First-principles data

[r2SCAN] WMoS₃O (space group Amm2): lattice constant a = 3.140 angstrom, b = 8.315 angstrom, unit cell dimension c = 7.501 angstrom, D_calc = 6.648 g/cc, avg. NN distance rNN = 2.204 angstrom
[PBEsol] MnNF (space group Pmn2₁): lattice constant a = 2.855 angstrom, b = 9.616 angstrom, unit cell dimension c = 4.597 angstrom, D_calc = 4.629 g/cc, avg. NN distance rNN = 1.844 angstrom, distance from fluorine to the closest atom in its first coordination shell = 1.942 angstrom
[PBE] Er₂Cr₃Cu (space group Cmmm): lattice constant a = 8.633 angstrom, b = 14.88 angstrom, unit cell dimension c = 3.583 angstrom
[PBE] Cd₂SeTe (space group P4̄m2): lattice constant a = 4.540 angstrom, unit cell dimension c = 6.394 angstrom, D_calc = 5.436 g/cc, avg. NN distance rNN = 2.747 angstrom
[PBEsol] FeCoPt₂ (space group Cmmm): lattice constant a = 5.354 angstrom, b = 29.49 angstrom, unit cell dimension c = 2.677 angstrom, D_calc = 15.87 g/cc, avg. NN distance rNN = 2.633 angstrom, smallest separation between any platinum atom and another atom = 2.620 angstrom
[PBE] Ba₃ZrTi₂O₉ (space group Pmm2): lattice constant a = 4.102 angstrom, b = 12.16 angstrom, unit cell dimension c = 4.222 angstrom, D_calc = 5.859 g/cc, avg. NN distance rNN = 2.130 angstrom, distance from titanium to the closest atom in its first coordination shell = 1.811 angstrom
[r2SCAN] Ti3VSi2Ge2 (space group Pmmm), -0.8% biaxial strain in the (001) plane: lattice constant a = 3.551 angstrom, b = 4.402 angstrom, unit cell dimension c = 7.521 angstrom, D_calc = 5.593 g/cc, avg. NN distance rNN = 2.574 angstrom, distance from vanadium to the closest atom in its first coordination shell = 2.551 angstrom
[PBE] B₅AlN₆ (space group R3), +1% uniaxial strain along [0001]: lattice constant a = 4.608 angstrom, unit cell dimension c = 13.18 angstrom, D_calc = 3.393 g/cc, avg. NN distance rNN = 1.598 angstrom, distance from aluminum to the closest atom in its first coordination shell = 1.814 angstrom, longest Al–X distance (X = first-shell neighbor) = 1.819 angstrom
[r2SCAN] NiAs-type nickel bismuthide, +2% uniaxial strain along [0001]: lattice constant a = 4.092 angstrom, unit cell dimension c = 5.336 angstrom, D_calc = 11.49 g/cc, avg. NN distance rNN = 2.690 angstrom, distance from nickel to the closest atom in its first coordination shell = 2.668 angstrom, longest Ni–X distance (X = first-shell neighbor) = 2.713 angstrom; vs experimental value: unstrained NiBi (NiAs type, P63/mmc): a = 4.07, c = 5.34 Å (55 at% Ni)
[PBE] Sr₂TiRuO₆ (space group P4/mmm): lattice constant a = 3.927 angstrom, unit cell dimension c = 7.939 angstrom, D_calc = 5.698 g/cc, avg. NN distance rNN = 2.120 angstrom, distance from strontium to the closest atom in its first coordination shell = 2.764 angstrom, longest Sr–X distance (X = first-shell neighbor) = 2.820 angstrom
[PBE] LaYRu₄P₄ (space group C2/m): lattice constant a = 10.71 angstrom, b = 4.072 angstrom, unit cell dimension c = 8.147 angstrom, D_calc = 7.643 g/cc, avg. NN distance rNN = 2.500 angstrom, lattice angle β of the conventional cell = 112.4 degrees
[PBEsol] Cs₂Cu₂TiSe₄ (space group P4₂/mcm): lattice constant a = 5.784 angstrom, unit cell dimension c = 14.21 angstrom, D_calc = 5.285 g/cc, avg. NN distance rNN = 2.685 angstrom, distance from cesium to the closest atom in its first coordination shell = 3.638 angstrom, longest Cs–X distance (X = first-shell neighbor) = 4.214 angstrom; vs experimental value: a = 5.852 Å (153 K, X-ray diffraction)
[PBE] MgIrP2 (space group R3m), at 1 GPa: lattice constant a = 3.856 angstrom, unit cell dimension c = 19.34 angstrom, D_calc = 5.569 g/cc, avg. NN distance rNN = 2.318 angstrom, distance from magnesium to the closest atom in its first coordination shell = 2.493 angstrom, longest Mg–X distance (X = first-shell neighbor) = 2.594 angstrom
[PBE] TaOSe (space group Cmmm): lattice constant a = 6.760 angstrom, b = 9.132 angstrom, unit cell dimension c = 3.264 angstrom, D_calc = 9.094 g/cc, avg. NN distance rNN = 2.239 angstrom
[PBEsol] WTaAg₂ (space group Imm2): lattice constant a = 3.039 angstrom, b = 4.869 angstrom, unit cell dimension c = 9.167 angstrom, D_calc = 14.21 g/cc, avg. NN distance rNN = 2.671 angstrom, distance from silver to the closest atom in its first coordination shell = 2.754 angstrom
[PBEsol] Bi₂RuFeO₆ (space group P4/mmm): lattice constant a = 5.554 angstrom, unit cell dimension c = 3.839 angstrom, D_calc = 9.407 g/cc, avg. NN distance rNN = 2.102 angstrom
[r2SCAN] MgCdHg2Te4 (space group Pmm2), +1.5% uniaxial strain along [001]: lattice constant a = 4.614 angstrom, b = 9.217 angstrom, unit cell dimension c = 6.605 angstrom, D_calc = 6.197 g/cc, avg. NN distance rNN = 2.822 angstrom, distance from mercury to the closest atom in its first coordination shell = 2.847 angstrom
[r2SCAN] ZrSi4GeN8 (space group I-4), -0.8% biaxial strain in the (001) plane: lattice constant a = 6.698 angstrom, unit cell dimension c = 6.686 angstrom, D_calc = 4.299 g/cc, avg. NN distance rNN = 1.762 angstrom, distance from germanium to the closest atom in its first coordination shell = 1.896 angstrom, longest Ge–X distance (X = first-shell neighbor) = 1.896 angstrom
[PBE] bismuth (space group P4/nmm), at 4.5 GPa: lattice constant a = 4.393 angstrom, unit cell dimension c = 3.282 angstrom, D_calc = 10.96 g/cc, avg. NN distance rNN = 3.206 angstrom, distance from bismuth to the closest atom in its first coordination shell = 3.206 angstrom, longest Bi–X distance (X = first-shell neighbor) = 3.282 angstrom; vs experimental value: Bi (R-3m) at ambient pressure: density = 9750 kg/m³ (at STP)
[PBEsol] SnGe₅Se₆ (space group Pm), +1% biaxial strain in the (001) plane: lattice constant a = 4.070 angstrom, b = 12.05 angstrom, unit cell dimension c = 5.684 angstrom, D_calc = 5.695 g/cc, avg. NN distance rNN = 2.669 angstrom, distance from selenium to the closest atom in its first coordination shell = 2.636 angstrom
[LDA] silica (space group P3₁21), +1.2% biaxial strain in the (0001) plane: lattice constant a = 4.936 angstrom, unit cell dimension c = 5.370 angstrom, D_calc = 2.642 g/cc, avg. NN distance rNN = 1.614 angstrom, distance from silicon to the closest atom in its first coordination shell = 1.614 angstrom, longest Si–X distance (X = first-shell neighbor) = 1.618 angstrom; vs experimental value: unstrained SiO2 (low quartz (trigonal), P3121): a = 4.91, c = 5.4 Å (low-temperature form, called beta in source); unstrained SiO2 (quartz, P3121): density = 2.66 g/cm³ (specific gravity)
[LDA] Mg₄SeTe₃ (space group P3m1), -1.5% biaxial strain in the (0001) plane: lattice constant a = 4.366 angstrom, unit cell dimension c = 14.59 angstrom, D_calc = 3.852 g/cc, avg. NN distance rNN = 2.663 angstrom, distance from selenium to the closest atom in its first coordination shell = 2.542 angstrom, longest Se–X distance (X = first-shell neighbor) = 2.611 angstrom
[PBE] iridium: lattice constant a = 3.872 angstrom, D_calc = 21.99 g/cc, avg. NN distance rNN = 2.738 angstrom; vs experimental value: a = 3.839 Å (fcc, 298 K), density = 22420 kg/m³ (at STP)
[PBE] KLi2AuO2 (space group I4mm), +1% uniaxial strain along [110]: lattice constant a = 3.949 angstrom, unit cell dimension c = 11.57 angstrom, D_calc = 5.191 g/cc, avg. NN distance rNN = 2.125 angstrom, distance from oxygen to the closest atom in its first coordination shell = 2.018 angstrom, longest O–X distance (X = first-shell neighbor) = 2.307 angstrom